Computed values

Hg6S5Se (P3m1)
functional: GGA-PBE
remark: doubtful: it includes the strain energy of another functional's geometry
ΔH_f: -0.27 eV/atom

cubic lead hafnate, at 4 GPa
functional: SevenNet-l3i5 (machine-learned potential)
average volume per atom: 14.0 A^3/atom
experiment: PbHfO3 (Pbam) at ambient pressure: volume = 14.10 Å³/atom (100 K, diffraction)

barium chloride (P-62m), -0.5% uniaxial strain along [11-20]
functional: HSE06@PBE
calculated direct band gap: 5.836 eV

silver copper sulfide (Cmcm), +1.5% biaxial strain in the (001) plane
functional: GGA-PBE
lattice parameter a: 4.033 Å
b-axis length: 6.940 Å
lattice constant c: 8.358 Å
mass density: 5.777 g cm⁻³
⟨d_NN⟩: 2.348 Å
shortest Cu nearest-neighbour distance: 2.306 Å
experiment: AgCuS (Cmcm): a = 4.06, b = 6.66, c = 7.99 Å (diffraction, on the paper's own axes); unstrained AgCuS (stromeyerite, Cmcm): density = 6.26 g/cm³ (calculated from X-ray cell)

BaSnS2 (P21/c), +3% biaxial strain in the (010) plane, other dimensions held
functional: DFT-LDA
remark: doubtful
strain energy: 13.99 meV per atom

BaSrTi2O6 (Pm), +1.5% uniaxial strain along [100]
functional: GGA-PBE
maximum distance from Ti to its first-shell neighbors: 2.255 Å
average transverse strain: -0.552 %

LaNaOS (P4/nmm)
functional: GGA-PBEsol
lowest optical-branch frequency at the BZ center (negative for an imaginary mode): 58.98 cm^-1

CaSc2Si2O8 (P-3c1), on the lattice of CaGa2Si2O8
functional: GGA-PBE
⟨d_NN⟩: 1.723 Å
average distance from the Sc site to its 4 nearest neighbors: 1.970 Å

Mg6S4SeTe (P3m1)
functional: GGA-PBEsol
remark: without LO-TO splitting
highest phonon wavenumber at q = 0 (without LO–TO splitting): 395 cm^-1

molybdenum disulfide, isolated sheet, +4.5% biaxial strain in its plane
functional: non-SCC DFTB+LJ (tight binding)
electron effective mass: 0.57 mₑ

dicopper tin trisulfide (Cm), +1% uniaxial strain along [100]
functional: GGA-PBEsol
average volume per atom: 19.7 A^3/atom
experiment: unstrained Cu2SnS3 (Cc): volume = 20.06 Å³/atom (293 K, diffraction)

TiNbCSi (R3m)
functional: MS2
DOS within ~0.2 eV of E_F: 0.574 states/eV per atom
average Fermi velocity: 4.356 10⁵ m/s